Calculated properties

Cl3 K1 Na2 in Immm, orthorhombic; DFT (PBEsol); frequency of the lowest Γ-point optical mode (negative values denote imaginary frequencies): 70.43 cm-1
BaSrZr2O6 in Fm-3m; DFT (PBEsol); frequency of the lowest Γ-point optical mode (negative values denote imaginary frequencies): -149.0 cm-1; mean electronic dielectric constant ε$_{∞}$: 4.786; mean long-wavelength refractive index: 2.188; birefringence (n$_{e}$ − n$_{o}$): 0.000
ferroelectric orthorhombic hafnium dioxide; SevenNet-l3i5+D3(BJ) (machine-learned potential); volume per atom: 11.1 Å^3/atom [measured: HfO2 (P21/c): volume 11.53 Å³/atom (diffraction)]
Ge3 Mg1 Rh1 in I4mm, tetragonal; DFT (PBE) (remark: doubtful: it includes the strain energy of another functional's geometry); E$_{form}$: -0.15 eV/atom
Nb3 Te4 in P6$_{3}$/m, hexagonal, ε$_{biax}$ = +1% in the (0001) plane; DFT (PBE); ε$_{zz}$ (z normal to the (0001) plane): -0.742 %
Sb2 Se2 Te1, freestanding sheet, strained +3% along both in-plane axes; DFT-LDA (remark: without LO-TO splitting); highest Γ-point phonon frequency: 187 cm-1
Al3 B8 Mg1 in Pmmm, orthorhombic, ε$_{biax}$ = +2.4% in the (001) plane; PET-MAD-S 1.6 (machine-learned potential); volume per atom: 8.9 Å^3/atom
ordered Sn$_{0.5}$Ge$_{0.3}$Si$_{0.2}$ in Cm, monoclinic; DFT (PBE); volume per atom: 28.9 Å^3/atom
Bi1 I1 Mo1 in P$\bar{6}$m2, hexagonal; rev-vdW-DF2; computed bandgap energy: 0.00 eV
Bi2 Co1 In2 Ni1 in R3m, rhombohedral, [0001] axis strained uniaxially by +2.25%; DFT (PBE); density of states within about 0.2 eV of the Fermi energy: 0.696 states/eV per atom
Pb1 Si3 in P$\bar{4}$m2, tetragonal; revPBE; density of states within about 0.2 eV of the Fermi energy: 0.052 states/eV per atom
cubic perovskite BaMoO3 in Pm-3m, +1% biaxial strain in the (110) plane; DFT (PBEsol); volume per atom: 13.1 Å^3/atom